Computed values

formula & symmetry & case & functional & remark & theoretical energy band gap [eV] & measured \\
\hline
SnSiGe$_2$ & Cm & Cm-ordered, unlike-pair fraction 61% & r2SCAN & doubtful: so small a gap may close between the k-points & 0.09 & - \\
NaMgSb & P4/nmm & - & HSE06 & - & 1.60 & - \\
Hg2STe & P3m1 & - & r2SCAN+D3(BJ) & - & 0.00 & - \\
marcasite-type RuAs2 & Pnnm & +2.4% biaxial strain in the (001) plane, other dimensions held & HSE06@PBE & - & 0.98 & unstrained RuAs2 (Pnnm): band gap 0.69 eV (powder, temperature-dependent resistivity) \\
BaPbZr$_2$O$_6$ & Pmm2 & (100) biaxial strain, ε = +1.5% & PBEsol & - & 3.37 & - \\
Cd$_2$SeTe & R3m & - & HSE06@PBE & - & 0.78 & - \\
WGeSi & Cm & uniaxial strain ∥ [001]: +1.6% & PBEsol & - & 0.00 & - \\
NbWS4 & P-6m2 & - & GFN1-xTB (tight binding) & - & 0.00 & - \\
B-type Sc2O3 & C2/m & - & PBE & - & 3.57 & Sc2O3 (Ia-3): band gap 6.3 eV \\
In$_2$GaP$_3$ & I-4m2 & - & GW (G0W0@PBE) & - & 1.50 & - \\
CrVO4-type PVO4 & Cmcm & spins ferromagnetic & rSCAN & - & 0.47 & - \\
Ta$_6$GeSi & Pm-3 & (110) biaxial strain, ε = +0.5% & r2SCAN & - & 0.00 & - \\
calcite-type GaBO3 & R-3c & -1% uniaxial strain along [1-100] & HSE06@PBE & - & 6.08 & - \\
Hf$_3$Nb$_2$Cr$_3$N$_8$ & Pm & (100) biaxial strain, ε = +3% & HSEsol & - & 0.00 & - \\
TaNbC & Pm & - & PBEsol & - & 0.00 & - \\
cubic strontium titanate & Pm-3m & - & r2SCAN & - & 2.21 & band gap 3.2 eV (cubic perovskite) \\